compound & symmetry & system & functional & remark & result & measured \\
\hline
BeAl2O4 & Pnma & - & r²SCAN+D4 & - & V/N 8.1 Å^3/atom & volume 8.12 Å³/atom (298 K, diffraction) \\
InNaO2 & R-3m & at the r2SCAN geometry & B3LYP & - & theoretical E_g (direct) 4.00 eV & band gap 3.9 eV (powder) \\
La2Zr2O7 & Fd-3m & - & PBE0 & - & bulk modulus B 172 GPa & bulk modulus 168 GPa (powder, synchrotron XRD in a diamond anvil cell) \\
α-MnMoO4 & C2/m & - & GGA-PBE & - & Mn spin moment 3.96 μ_B & - \\
MnPSe3 & R-3 & - & HSE & in its own antiferromagnetic order & total magnetic moment per atom 0.00 Bohr magnetons per atom & - \\
wurtzite InN & - & - & vdW-DF3-opt2 & - & ΔE_f -0.03 eV atom⁻¹ & formation enthalpy -4.8 kcal/mol (298 K) \\
MgB4 & Pnma & - & r²SCAN+D3 & - & lattice constant a 5.449 Å; b lattice parameter 4.363 Å; unit-cell edge length c 7.377 Å & a = 5.464, b = 4.428, c = 7.472 Å (diffraction, on the paper's own axes) \\
B2Bi4O9 & P21/c & - & HSE06+D3 & of the electrons alone, at long wavelengths & refraction index 2.19; birefringence 0.0354 & - \\
1T-S2Ti & P-3m1 & - & vdW-DF2 & - & V/N 21.4 Å^3/atom & volume 19.14 Å³/atom (diffraction) \\
chalcopyrite AgGaSe2 & - & - & rVV10 & - & lattice constant a 6.082 Å; unit-cell edge length c 11.303 Å & a = 5.985, c = 10.9 Å (chalcopyrite, 298 K) \\
hexagonal MnO3Y & P63cm & - & GGA-PBE & - & V/N 12.6 Å^3/atom & volume 12.37 Å³/atom (180 K, diffraction) \\
Be3Mn4O12SSi3 & P-43n & - & PBE0 & - & theoretical E_g (direct) 5.51 eV & - \\